## LaInS2 (R-3m)
PET-OMAD-S (machine-learned potential) results
polycrystalline shear modulus in the Voigt-Reuss-Hill approximation: 14.90 GPa
polycrystalline Young's modulus (Hill): 41.16 GPa
elastic stiffness c11: 73.51 GPa
elastic stiffness c12: 45.95 GPa
elastic stiffness c13: 50.81 GPa
elastic stiffness c33: 80.16 GPa

## MgBe2P2 (P-3m1)
DFT-r2SCAN results
polycrystalline shear modulus in the Voigt-Reuss-Hill approximation: 64.56 GPa
polycrystalline Young's modulus (Hill): 157.8 GPa
elastic stiffness c11: 209.3 GPa
elastic stiffness c12: 44.58 GPa
elastic stiffness c13: 37.92 GPa

## Au7Zn (Fm-3m)
PET-OMAD-S (machine-learned potential) results
polycrystalline shear modulus in the Voigt-Reuss-Hill approximation: 20.78 GPa
polycrystalline Young's modulus (Hill): 59.71 GPa
elastic stiffness c11: 175.8 GPa
elastic stiffness c12: 147.8 GPa
elastic stiffness c44: 27.08 GPa
Poisson's ratio (Voigt–Reuss–Hill average): 0.437

## Ga2AlPBi2 (I-4m2)
PET-MAD-S 1.6 (machine-learned potential) results
polycrystalline shear modulus in the Voigt-Reuss-Hill approximation: 29.28 GPa
polycrystalline Young's modulus (Hill): 73.66 GPa
elastic stiffness c11: 91.49 GPa
elastic stiffness c12: 21.65 GPa
elastic stiffness c13: 37.66 GPa
elastic stiffness c33: 79.58 GPa

## ZnIn2SnN4 (I-4)
PET-OMAD-S+D3(BJ) (machine-learned potential) results
polycrystalline shear modulus in the Voigt-Reuss-Hill approximation: 55.67 GPa
polycrystalline Young's modulus (Hill): 147.8 GPa
elastic stiffness c11: 185.6 GPa
elastic stiffness c12: 124.2 GPa
elastic stiffness c13: 121.5 GPa
elastic stiffness c33: 182.6 GPa

## Rb2CdZn2O4 (C2/m)
MACE-MPA-0+D3(BJ) (machine-learned potential) results
polycrystalline shear modulus in the Voigt-Reuss-Hill approximation: 18.14 GPa
polycrystalline Young's modulus (Hill): 48.78 GPa
Poisson's ratio (Voigt–Reuss–Hill average): 0.344
longitudinal wave velocity of the polycrystalline aggregate: 3.744 km s⁻¹
v_t (polycrystal): 1.823 km s⁻¹
Θ_D (elastic): 241.2 K

## TiTa2Si2C5 (P3m1)
PET-MAD-S 1.6 (machine-learned potential) results
polycrystalline shear modulus in the Voigt-Reuss-Hill approximation: 111.9 GPa
polycrystalline Young's modulus (Hill): 282.8 GPa
elastic stiffness c11: 362.3 GPa
elastic stiffness c12: 111.5 GPa
elastic stiffness c13: 111.2 GPa
elastic stiffness c33: 404.6 GPa

## LiCa2SbO (P4/mmm)
DFT-PBEsol results
polycrystalline shear modulus in the Voigt-Reuss-Hill approximation: 48.55 GPa
polycrystalline Young's modulus (Hill): 115.0 GPa
elastic stiffness c11: 128.6 GPa
elastic stiffness c12: 29.49 GPa
elastic stiffness c13: 34.44 GPa

## beta-Y2Si2O7 (C2/m)
DFT-r2SCAN results
polycrystalline shear modulus in the Voigt-Reuss-Hill approximation: 62.60 GPa
polycrystalline Young's modulus (Hill): 164.7 GPa
maximum phonon frequency at Γ (simulation cell): 1090 cm⁻¹
Poisson's ratio (Voigt–Reuss–Hill average): 0.316
longitudinal wave velocity of the polycrystalline aggregate: 7.616 km s⁻¹
v_t (polycrystal): 3.954 km s⁻¹
lab value: shear modulus = 65 GPa, Young's modulus = 170 GPa, Poisson's ratio = 0.32

## Ti4Cd3 (P6/mmm)
SevenNet-0 (machine-learned potential) results
polycrystalline shear modulus in the Voigt-Reuss-Hill approximation: 34.30 GPa
polycrystalline Young's modulus (Hill): 92.74 GPa
elastic stiffness c11: 191.5 GPa
elastic stiffness c12: 112.5 GPa
elastic stiffness c13: 59.72 GPa
elastic stiffness c33: 131.7 GPa

## Li6YLuAs4 (C2/m)
PET-MAD-S 1.6+D3(BJ) (machine-learned potential) results
polycrystalline shear modulus in the Voigt-Reuss-Hill approximation: 48.50 GPa
polycrystalline Young's modulus (Hill): 114.4 GPa
maximum phonon frequency at Γ (simulation cell): 491.7 cm⁻¹
enthalpy of mixing ΔH_mix from the P-3m1 end members Li3YAs2 and Li3LuAs2: 0.841 meV/atom
Poisson's ratio (Voigt–Reuss–Hill average): 0.179
longitudinal wave velocity of the polycrystalline aggregate: 4.960 km s⁻¹

## Cu4Sn2Se3STe2 (P1)
DFT-PBEsol results
polycrystalline shear modulus in the Voigt-Reuss-Hill approximation: 21.53 GPa
polycrystalline Young's modulus (Hill): 57.92 GPa
Poisson's ratio (Voigt–Reuss–Hill average): 0.345
longitudinal wave velocity of the polycrystalline aggregate: 3.922 km s⁻¹
v_t (polycrystal): 1.907 km s⁻¹
Θ_D (elastic): 221.9 K

## TaWSi2As2 (P4mm)
PET-OMAD-S (machine-learned potential) results
polycrystalline shear modulus in the Voigt-Reuss-Hill approximation: 87.70 GPa
polycrystalline Young's modulus (Hill): 223.9 GPa
elastic stiffness c11: 227.8 GPa
elastic stiffness c12: 134.4 GPa
elastic stiffness c13: 118.7 GPa
elastic stiffness c33: 315.6 GPa

## La2Ti2O7 (C2/m)
PET-OMAD-S (machine-learned potential) results
remark: doubtful: it relaxed to a cell whose proportions differ from the given one's by over 8%
polycrystalline shear modulus in the Voigt-Reuss-Hill approximation: 32.08 GPa
polycrystalline Young's modulus (Hill): 86.37 GPa
Poisson's ratio (Voigt–Reuss–Hill average): 0.346
longitudinal wave velocity of the polycrystalline aggregate: 5.592 km s⁻¹
v_t (polycrystal): 2.711 km s⁻¹
Θ_D (elastic): 354.2 K

## Sc4GaN5 (Immm)
PET-OMAD-S (machine-learned potential) results
polycrystalline shear modulus in the Voigt-Reuss-Hill approximation: 142.0 GPa
polycrystalline Young's modulus (Hill): 343.3 GPa
Poisson's ratio (Voigt–Reuss–Hill average): 0.209
longitudinal wave velocity of the polycrystalline aggregate: 8.871 km s⁻¹
v_t (polycrystal): 5.383 km s⁻¹
Θ_D (elastic): 800.5 K

## Ca2Ag3Au3Ga4 (Imm2)
PET-MAD-S 1.6 (machine-learned potential) results
polycrystalline shear modulus in the Voigt-Reuss-Hill approximation: 32.65 GPa
polycrystalline Young's modulus (Hill): 86.10 GPa
maximum phonon frequency at Γ (simulation cell): 223.3 cm⁻¹
enthalpy of mixing ΔH_mix from the Cmmm end members CaAg3Ga2 and CaAu3Ga2: -21.03 meV/atom
Poisson's ratio (Voigt–Reuss–Hill average): 0.318
longitudinal wave velocity of the polycrystalline aggregate: 3.679 km s⁻¹

## BaMnZnF6 (P312)
MACE-MPA-0 (machine-learned potential) results
polycrystalline shear modulus in the Voigt-Reuss-Hill approximation: 19.48 GPa
polycrystalline Young's modulus (Hill): 52.26 GPa
elastic stiffness c11: 89.91 GPa
elastic stiffness c12: 49.89 GPa
elastic stiffness c13: 39.22 GPa
elastic stiffness c33: 67.54 GPa

## Al2PAs (P21/m)
DFT (LDA) results
polycrystalline shear modulus in the Voigt-Reuss-Hill approximation: 39.71 GPa
polycrystalline Young's modulus (Hill): 101.1 GPa
Poisson's ratio (Voigt–Reuss–Hill average): 0.273
hardness (Vickers, empirical estimate): 5.996 GPa
longitudinal wave velocity of the polycrystalline aggregate: 6.471 km s⁻¹

## Zr3Ni (P4/mmm)
MACE-MPA-0 (machine-learned potential) results
polycrystalline shear modulus in the Voigt-Reuss-Hill approximation: 34.46 GPa
polycrystalline Young's modulus (Hill): 93.41 GPa
elastic stiffness c11: 164.2 GPa
elastic stiffness c12: 64.38 GPa
elastic stiffness c13: 91.83 GPa
elastic stiffness c33: 145.1 GPa

## In2Ga2Te3Se3 (Cm)
PET-OMat-S+D3(BJ) (machine-learned potential) results
polycrystalline shear modulus in the Voigt-Reuss-Hill approximation: 13.10 GPa
polycrystalline Young's modulus (Hill): 34.47 GPa
maximum phonon frequency at Γ (simulation cell): 244.4 cm⁻¹
enthalpy of mixing ΔH_mix from the Cmc21 end members InGaSe3 and InGaTe3: 19.94 meV/atom
Poisson's ratio (Voigt–Reuss–Hill average): 0.315

## Ba3In2As4 (C2/m)
PET-MAD-S 1.6 (machine-learned potential) results
polycrystalline shear modulus in the Voigt-Reuss-Hill approximation: 17.75 GPa
polycrystalline Young's modulus (Hill): 45.56 GPa
Poisson's ratio (Voigt–Reuss–Hill average): 0.283
longitudinal wave velocity of the polycrystalline aggregate: 3.273 km s⁻¹
v_t (polycrystal): 1.799 km s⁻¹
Θ_D (elastic): 188.7 K

## CsK2F3 (P-3m1)
DFT-PBEsol results
polycrystalline shear modulus in the Voigt-Reuss-Hill approximation: 15.43 GPa
polycrystalline Young's modulus (Hill): 39.53 GPa
elastic stiffness c11: 49.11 GPa
elastic stiffness c12: 18.58 GPa
elastic stiffness c13: 22.28 GPa

## BaTiN2 (P4/nmm)
WC results
polycrystalline shear modulus in the Voigt-Reuss-Hill approximation: 50.32 GPa
polycrystalline Young's modulus (Hill): 131.8 GPa
elastic stiffness c11: 198.8 GPa
elastic stiffness c12: 143.1 GPa
elastic stiffness c13: 65.20 GPa

## magnesium germanium nitride (MgGeN2) (I-42d)
PET-OMat-S (machine-learned potential) results
polycrystalline shear modulus in the Voigt-Reuss-Hill approximation: 80.55 GPa
polycrystalline Young's modulus (Hill): 203.6 GPa
elastic stiffness c11: 233.0 GPa
elastic stiffness c12: 85.98 GPa
elastic stiffness c13: 121.7 GPa
elastic stiffness c33: 170.4 GPa